DFT results

Compound	Space group	System	Functional	Remark	Result	measured
rhombohedral TaNaSe3	R3c	-	MACE-MPA-0+D3(BJ) (machine-learned potential)	without LO-TO splitting	highest zone-center phonon frequency 265 cm⁻¹	-
rhombohedral GaInSb2	R-3m	-	PET-MAD-S 1.6 (machine-learned potential)	without LO-TO splitting	highest zone-center phonon frequency 117 cm⁻¹	-
trigonal Ge2VSbTe5	P3m1	+0.8% (0001) biaxial strain	rev-vdW-DF2	-	density of states within about 0.2 eV of the Fermi level 0.441 states/eV per atom; spin polarisation near the Fermi level 89.61 %; largest spin moment on one atom 2.113 μB; energy relative to the unstrained cell 0.836 meV/atom; mean in-plane stress, positive in tension 0.646 GPa	-
orthorhombic GaCu2Ag3Ni2	Pmmm	external pressure of 9 GPa	PBE	-	volume 13 Å³ per atom	-
orthorhombic GeSiO4	Cmmm	under uniaxial strain of +2.4% in the [100] direction, other dimensions fixed	PBE	-	mean distance to the nearest neighbour 1.841 Å; shortest distance from O to its first shell of neighbours 1.806 Å; longest distance from O to its first shell of neighbours 1.961 Å	-
tetragonal Zr2CaPbO6	I-42m	-	MS2	-	formation energy -3.0 eV per atom	-
monoclinic SiGe	Cm	-	HSE06	-	calculated smallest direct gap 1.343 eV	-
NaLiO	I4/mmm	-	r2SCAN	-	calculated smallest direct gap 2.365 eV	-
hexagonal SnTa	P63/mmc	-	PBEsol	-	density 9.314 g/cm³; mean distance to the nearest neighbour 2.719 Å; lattice constant a 4.763 Å; lattice constant c 5.438 Å; mean distance from the Ta site to its 4 nearest neighbours 2.735 Å	-
CuPt-ordered InGaAs2	R3m	-	PBE	-	volume 27 Å³ per atom	-
tetragonal Cu4ZrSrSi4	P4mm	-	PBEsol	-	density of states within about 0.2 eV of the Fermi level 0.294 states/eV per atom	-
tetragonal AlTi	P4/nmm	+2% strain applied along the [110] axis	PBEsol	-	density of states within about 0.2 eV of the Fermi level 0.939 states/eV per atom; uniaxial stress, positive in tension 1.584 GPa	-
PbS	Cmcm	on the lattice of SnS	rev-vdW-DF2	-	mean distance to the nearest neighbour 2.707 Å; mean distance from the Pb site to its 5 nearest neighbours 2.863 Å	-
open-framework Si (Si24)	-	-	GLLB-SC	-	calculated smallest direct gap 1.055 eV	smallest direct gap = 1.51 eV (single crystal, optical absorption)
orthorhombic GaCr3B4	Pmmm	-	PBEsol	-	density 6.535 g/cm³; mean distance to the nearest neighbour 1.947 Å; lattice constant a 2.913 Å; lattice constant b 2.928 Å; lattice constant c 8.014 Å; mean distance from the Ga site to its 2 nearest neighbours 2.226 Å	-
Sn2SSe2Te	P-3m1	-	PBE+D3(BJ)	-	density of states within about 0.4 eV of the Fermi level 0.489 states/eV per atom	-
monoclinic SnSi2O6	C2	(001) plane strained biaxially by -2.4%, remaining dimensions unchanged	vdW-DF-cx	-	mean electron effective mass 0.56 electron masses	-
rhombohedral HgPbTe2	R3m	+3.6% (0001) biaxial strain	HSE06@PBE	-	calculated smallest direct gap 0.876 eV	-
Al4SbAs3	P-43m	+0.75% biaxial strain in the (001) plane	PET-OMAD-S+D3(BJ) (machine-learned potential)	without LO-TO splitting	highest zone-center phonon frequency 383 cm⁻¹	-
CoPt7Ni6	C2/m	+1.5% uniaxial strain along [001]	LDA	doubtful	net magnetic moment 0.5 μB per atom	-
trigonal GaInPAs	P3m1	+1% (0001) biaxial strain	r2SCAN+D3(BJ)	-	energy relative to the unstrained cell 2.229 meV/atom; mean in-plane stress, positive in tension 1.505 GPa	-
Sc4GaN5	I4/mmm	-	PET-OMAD-S (machine-learned potential)	-	bulk modulus 195 GPa	-
tetragonal Pt3FeCo4	I4/mmm	+3% (001) biaxial strain	PBEsol	-	density of states at the Fermi level 1.138 states/eV per atom; spin polarisation near the Fermi level -68.93 %; largest spin moment on one atom 2.916 μB; mean in-plane stress, positive in tension 7.668 GPa	-
TaSe2	-	two-dimensional (2D) nanosheet, ε_xx = +1.5%, other strain components zero, x ∥ shortest lattice vector	PBE	-	density of states within about 0.2 eV of the Fermi level 0.813 states/eV per atom; energy relative to the unstrained cell 2.319 meV/atom; uniaxial stress, positive in tension 1.403 N/m	-